r2SCAN predicts that CuAgBiF8 in Cm has a lattice constant a of 9.272 Å, a lattice constant b of 7.123 Å, a lattice constant c of 4.915 Å, a density of 5.513 g/cm³, a mean distance to the nearest neighbour of 1.957 Å and a β of the conventional cell of 98.88 °.
PBEsol predicts that NbCo2 in P63/mmc (-0.8% biaxial strain in the (0001) plane) has a lattice constant a of 4.674 Å, a lattice constant c of 7.700 Å, a density of 9.611 g/cm³, a mean distance to the nearest neighbour of 2.465 Å, a shortest distance from Co to its first shell of neighbours of 2.322 Å and a longest distance from Co to its first shell of neighbours of 2.356 Å.
r2SCAN predicts that MnNiZn6 in I4/mmm (3 GPa) has a lattice constant a of 5.332 Å, a lattice constant c of 7.254 Å, a density of 8.146 g/cm³, a mean distance to the nearest neighbour of 2.616 Å, a shortest distance from Zn to its first shell of neighbours of 2.616 Å and a longest distance from Zn to its first shell of neighbours of 2.666 Å.
r2SCAN gives Ta2Cr3Fe in R-3m a lattice constant a of 4.794 Å, a lattice constant c of 12.26 Å, a density of 11.71 g/cm³ and a mean distance to the nearest neighbour of 2.550 Å.
PBEsol gives FeCo9Ni2 in P3m1 a lattice constant a of 2.458 Å, a lattice constant c of 23.98 Å, a density of 9.318 g/cm³ and a mean distance to the nearest neighbour of 2.436 Å.
r2SCAN predicts that rhombohedral B13C2 has a lattice constant a of 5.647 Å, a lattice constant c of 12.09 Å, a density of 2.456 g/cm³ and a mean distance to the nearest neighbour of 1.635 Å. Measurements on it find a = 5.67, c = 12.19 Å. Measurements on B6.5C (alloy, R-3m) find a density of 2.44 g/cm³ (X-ray).
PBEsol predicts that Fe2Pt5Ni3 in C2/m has a lattice constant a of 8.416 Å, a lattice constant b of 3.665 Å, a lattice constant c of 8.495 Å, a density of 16.01 g/cm³, a mean distance to the nearest neighbour of 2.590 Å and a β of the conventional cell of 90.40 °.
HSE06+D3 predicts that CBr2Se4 in Pna21 has a lattice constant a of 21.27 Å, a lattice constant b of 4.429 Å, a lattice constant c of 8.565 Å, a density of 4.014 g/cm³, a mean distance to the nearest neighbour of 2.114 Å and a shortest distance from C to its first shell of neighbours of 1.828 Å. In experiments on it, a = 21.169, b = 4.176, c = 8.496 Å (diffraction, on the paper's own axes).
r2SCAN predicts that a sheet of In3GaTe4 (-1.5% uniaxial strain along a shortest lattice vector) has a lattice constant a of 4.206 Å, a lattice constant b of 7.432 Å, a mean distance to the nearest neighbour of 2.733 Å, a height between the outermost atoms of 5.554 Å, a shortest distance from Ga to its first shell of neighbours of 2.635 Å and a longest distance from Ga to its first shell of neighbours of 2.708 Å.
r2SCAN gives CoNi3Ge2 in P4mm (biaxial ε∥ = +1.6%, (001) plane) a lattice constant a of 3.506 Å, a lattice constant c of 5.926 Å, a density of 8.669 g/cm³, a mean distance to the nearest neighbour of 2.309 Å, a shortest distance from Co to its first shell of neighbours of 2.276 Å and a longest distance from Co to its first shell of neighbours of 2.708 Å.
PBEsol predicts that V3Fe4 in I4/mmm (biaxial ε∥ = +2%, (001) plane) (remark: doubtful) has a lattice constant a of 2.935 Å, a lattice constant c of 19.31 Å, a density of 7.513 g/cm³, a mean distance to the nearest neighbour of 2.467 Å, a shortest distance from Fe to its first shell of neighbours of 2.461 Å and a longest distance from Fe to its first shell of neighbours of 2.935 Å.
r²SCAN+rVV10 gives FeGe2F6 in P-1 (-3% biaxial strain in the (001) plane) a lattice constant a of 4.867 Å, a lattice constant b of 4.892 Å, a lattice constant c of 5.988 Å, a density of 3.989 g/cm³, a mean distance to the nearest neighbour of 1.883 Å and a shortest distance from Fe to its first shell of neighbours of 2.003 Å.
r2SCAN gives Ir2Rh3Ag in P3m1 (uniaxial strain ∥ [0001]: +1.5%) a lattice constant a of 2.721 Å, a lattice constant c of 13.68 Å, a density of 15.16 g/cm³, a mean distance to the nearest neighbour of 2.688 Å, a shortest distance from Rh to its first shell of neighbours of 2.673 Å and a longest distance from Rh to its first shell of neighbours of 2.909 Å.
PBEsol predicts that CaCuO2 in Cmmm has a lattice constant a of 5.360 Å, a lattice constant b of 10.97 Å, a lattice constant c of 3.138 Å, a density of 4.881 g/cm³ and a mean distance to the nearest neighbour of 2.051 Å.
r2SCAN predicts that ZnY2Pd3 in P4/mmm (remark: doubtful: the k-mesh, or the interpolation on it, may be too coarse) has a lattice constant a of 3.433 Å and a lattice constant c of 9.655 Å.
PBEsol gives FeCoPtNi in Pmmm (+0.5% uniaxial strain along [010]) a lattice constant a of 3.575 Å, a lattice constant b of 3.626 Å, a lattice constant c of 3.679 Å, a density of 12.83 g/cm³, a mean distance to the nearest neighbour of 2.546 Å and a shortest distance from Fe to its first shell of neighbours of 2.546 Å.
r2SCAN gives A15 Ta3Sn a lattice constant a of 5.299 Å, a density of 14.77 g/cm³, a mean distance to the nearest neighbour of 2.728 Å, a shortest distance from Sn to its first shell of neighbours of 2.962 Å and a longest distance from Sn to its first shell of neighbours of 2.962 Å. In the lab, it shows a = 5.28 Å (A15, high state of order).
r2SCAN predicts that B2 TiRu in Pm-3m has a lattice constant a of 3.070 Å, a density of 8.551 g/cm³, a mean distance to the nearest neighbour of 2.658 Å, a shortest distance from Ru to its first shell of neighbours of 2.658 Å and a longest distance from Ru to its first shell of neighbours of 2.658 Å. In experiments on it, a = 3.06 Å.
r2SCAN predicts that RuZr5N5 in C2/m (+3% uniaxial strain along [100]) has a lattice constant a of 10.37 Å, a lattice constant b of 4.548 Å, a lattice constant c of 6.396 Å, a density of 7.327 g/cm³, a mean distance to the nearest neighbour of 2.222 Å and a shortest distance from Ru to its first shell of neighbours of 2.262 Å.
r2SCAN predicts that Ca3InNSb2 in Immm has a lattice constant a of 4.619 Å, a lattice constant b of 4.739 Å, a lattice constant c of 15.96 Å, a density of 4.682 g/cm³ and a mean distance to the nearest neighbour of 2.631 Å.
r2SCAN gives Ru2NiAl3 in P4/mmm (uniaxial strain ∥ [001]: +0.8%) a lattice constant a of 2.969 Å, a lattice constant c of 8.751 Å, a density of 7.356 g/cm³, a mean distance to the nearest neighbour of 2.543 Å, a shortest distance from Al to its first shell of neighbours of 2.530 Å and a longest distance from Al to its first shell of neighbours of 2.969 Å.
r²SCAN+D3(BJ) gives Ti3STe5 in P3m1 (biaxial ε∥ = +2%, (0001) plane) a lattice constant a of 3.773 Å, a lattice constant c of 19.29 Å, a density of 5.682 g/cm³, a mean distance to the nearest neighbour of 2.700 Å, a shortest distance from Te to its first shell of neighbours of 2.762 Å and a longest distance from Te to its first shell of neighbours of 2.822 Å.
PBEsol gives Ba2SrTi3O9 in Amm2 (-3% biaxial strain in the (010) plane) a lattice constant a of 3.817 Å, a lattice constant b of 17.11 Å, a lattice constant c of 5.469 Å, a density of 6.042 g/cm³, a mean distance to the nearest neighbour of 2.050 Å and a shortest distance from Ba to its first shell of neighbours of 2.676 Å.
PBEsol gives Cs2FeF6 in P-3m1 (AFM stacking of FM (0001) layers) a lattice constant a of 6.072 Å, a lattice constant c of 5.019 Å, a density of 4.514 g/cm³ and a mean distance to the nearest neighbour of 2.117 Å.
PBEsol predicts that AlBN2 in P-4m2 has a lattice constant a of 2.793 Å, a lattice constant c of 8.223 Å, a density of 3.407 g/cm³, a mean distance to the nearest neighbour of 1.711 Å, a shortest distance from N to its first shell of neighbours of 1.637 Å and a longest distance from N to its first shell of neighbours of 1.843 Å.
PBEsol gives T-GdTaO4 a lattice constant a of 5.223 Å, a lattice constant c of 11.00 Å, a density of 8.903 g/cm³ and a mean distance to the nearest neighbour of 1.959 Å.
rev-vdW-DF2 predicts that Mo3VS8 in P-6m2 has a lattice constant a of 3.166 Å, a lattice constant c of 24.39 Å, a density of 4.667 g/cm³, a mean distance to the nearest neighbour of 2.394 Å, a shortest distance from S to its first shell of neighbours of 2.352 Å and a longest distance from S to its first shell of neighbours of 2.409 Å.
r²SCAN+rVV10 predicts that MnPdPtO6 in P-31c (spins ferromagnetic) has a lattice constant a of 5.225 Å, a lattice constant c of 8.415 Å, a density of 7.553 g/cm³ and a mean distance to the nearest neighbour of 1.947 Å.
HSE06+D3 predicts that C32H22O2 in P21/c has a lattice constant a of 5.665 Å, a lattice constant b of 7.559 Å, a lattice constant c of 25.33 Å, a density of 1.349 g/cm³, a mean distance to the nearest neighbour of 1.145 Å and a β of the conventional cell of 95.72 °. Experimentally, it has a = 5.729 Å (single crystal, 100 K, single-crystal X-ray diffraction, on the paper's own axes).
r2SCAN gives HfNiSi3 in Cmmm a lattice constant a of 3.877 Å, a lattice constant b of 20.13 Å, a lattice constant c of 3.765 Å, a density of 7.267 g/cm³ and a mean distance to the nearest neighbour of 2.315 Å.
r²SCAN+rVV10 gives Bi3SbTe6 in R-3m a lattice constant a of 4.370 Å, a lattice constant c of 125.4 Å, a density of 7.274 g/cm³, a mean distance to the nearest neighbour of 3.085 Å, a shortest distance from Bi to its first shell of neighbours of 3.060 Å and a longest distance from Bi to its first shell of neighbours of 3.256 Å.
r²SCAN+D3(BJ) predicts that TaMo3S8 in Imm2 (3 GPa) has a lattice constant a of 3.198 Å, a lattice constant b of 23.19 Å, a lattice constant c of 5.543 Å, a density of 5.861 g/cm³, a mean distance to the nearest neighbour of 2.401 Å and a mean distance from the Mo site to its 6 nearest neighbours of 2.399 Å.